MgPtSn in F-43m / DFT (PBEsol) (remark: without LO-TO splitting) / highest optical phonon frequency at Γ 242 cm^-1
La2S2Se in Immm, no. 71 / r2SCAN meta-GGA / lowest optical-branch frequency at the BZ center (negative for an imaginary mode) 55.85 cm^-1 / κl,avg (300 K) 5.448 W/(m K) / average lattice thermal conductivity of the isotopically pure crystal at 300 K 5.494 W/(m K)
Na3As-type lithium phosphide / DFT (PBEsol) / mean atomic volume 14.3 Å³ per atom [expt.: volume = 14.63 Å³/atom (167 K, diffraction)]
ordered EuCo2As0.5P1.5 in Amm2, no. 38 / DFT (PBEsol) / transverse acoustic velocity vT in polycrystalline form 3.077 km s⁻¹ / θD from the mean sound velocity 415.2 K
AlBaGaPd in R3m, no. 160 / DFT (PBEsol) / formation energy per atom -0.55 eV per atom
Al3Co4Ti in I4/mmm, no. 139 / r2SCAN meta-GGA / total magnetic moment per atom 0.17 Bohr magnetons per atom
AsCdHgI3Zn in Pm, no. 6 / PET-OMAD-S (machine-learned potential) / transverse acoustic velocity vT in polycrystalline form 1.120 km s⁻¹ / θD from the mean sound velocity 114.1 K
CdSnAsBi in I212121 / PET-MAD-S 1.6 (machine-learned potential) / θD from the mean sound velocity 169.0 K
Hf3Pt2SSe9 in P3m1, no. 156, under uniaxial strain of -0.5% in the [1-100] direction / r²SCAN+rVV10 / average transverse strain 0.141 %
AgAlMo2Ru4 in R-3m, no. 166, under uniaxial strain of -3.6% in the [0001] direction / PET-OMat-S (machine-learned potential) / lowest optical-branch frequency at the BZ center (negative for an imaginary mode) 109.0 cm^-1
BiLaNi in F-43m, no. 216 / AM05 / lowest optical-branch frequency at the BZ center (negative for an imaginary mode) 120.2 cm^-1 / Δn (ne − no) 0.000
ordered Ga0.25Al0.75P0.75Sb0.25 in Pmm2, no. 25 / r2SCAN meta-GGA / ρ 3.374 g/cm^3 / average nearest-neighbour interatomic distance 2.420 Å / a-axis length 3.990 Å / unit-cell parameter b 3.992 Å / c 11.29 Å / mean bond length between the Sb site and its 4 nearest neighbours 2.596 Å
Mo4NbPt2Rh in P-4m2, no. 115 / vdW-DF-cx (remark: doubtful: it includes the strain energy of another functional's geometry) / formation energy per atom -0.21 eV per atom
A15 SnV3, (001) plane strained biaxially by -0.5% / DFT-LDA / mean atomic volume 14.4 Å³ per atom [expt.: unstrained SnV3 (Pm-3n): volume = 15.39 Å³/atom (diffraction)]
Al2Bi3GaH3Rb3 in R3, no. 146, under uniaxial strain of +3% in the [1-100] direction / evGW@r²SCAN / theoretical VBM–CBM gap 0.85 eV
Hf3FeCo2Pt6 in C2/m / PBEsol+SOC / total magnetic moment per atom 0.30 Bohr magnetons per atom
CGeSi10 in P3m1, no. 156, (0001) plane strained biaxially by -1% / GFN1-xTB (tight binding) / lowest optical-branch frequency at the BZ center (negative for an imaginary mode) 27.89 cm^-1
In2BiSb3Te2 in P1 / PET-OMat-S (machine-learned potential) / bulk modulus 20 GPa
Ir3Sc2Zn in P-3m1, no. 164 / DFT (PBEsol) / bulk modulus 194 GPa
Cd2Zn4S3Se3 in P3m1 / PET-OMAD-S (machine-learned potential) / elastic constant C44 21.09 GPa / ν (Hill average) 0.326 / isotropic aggregate VP 4.338 km s⁻¹ / transverse acoustic velocity vT in polycrystalline form 2.205 km s⁻¹ / θD from the mean sound velocity 260.5 K
AgAu2In in Pmm2, no. 25 / DFT (PBEsol) / theoretical VBM–CBM gap 0.00 eV
AlB2-type scandium diboride in P6/mmm, no. 191, under uniaxial strain of +1.5% in the [0001] direction / rVV10 / theoretical VBM–CBM gap 0.00 eV [expt.: unstrained ScB2 (P6/mmm): band gap = 0 eV (a metal, no gap)]
ordered PbGe0.5Sn0.5 in R-3m, no. 166 / HISS / lowest optical-branch frequency at the BZ center (negative for an imaginary mode) 24.83 cm^-1
4H-germanium, under uniaxial strain of -0.8% in the [11-20] direction / GW (G₀W₀@HSE06) / theoretical lowest direct bandgap 0.804 eV
La2MgO6Sn in R-3, no. 148 / HSE06 hybrid DFT (remark: without LO-TO splitting) / highest optical phonon frequency at Γ 690 cm^-1 [expt.: La2MgO6Sn (P21/c): highest zone-centre phonon = 668.6 cm⁻¹ (powder, Raman)]
ordered Hf0.5Zr1.5Zn in P4mm, no. 99 / DFT-LDA / formation energy per atom -0.16 eV per atom
BaBiO6SrV in R3, no. 146 / LC-ωPBE / mean atomic volume 15.0 Å³ per atom
GaAlSb2 in P2/m / HSE06 hybrid DFT / theoretical VBM–CBM gap 0.43 eV
Ni2In-type strontium fluoride / HSE06+BSE / refractive index at λ = 589 nm from the Bethe–Salpeter equation 1.642 [expt.: SrF2 (Fm-3m): refractive index = 1.43 (single crystal, at 1064 nm)]
InNaO4Pb in I-4, no. 82 / r2SCAN meta-GGA (remark: without LO-TO splitting) / highest optical phonon frequency at Γ 649 cm^-1
MgMnO6Te in P312, no. 149 / r2SCAN meta-GGA (remark: not the ground state) / mean atomic volume 10.8 Å³ per atom
Ca8SnGeP2 in I4/mmm, at 3 GPa / HSE06 hybrid DFT / theoretical VBM–CBM gap 0.00 eV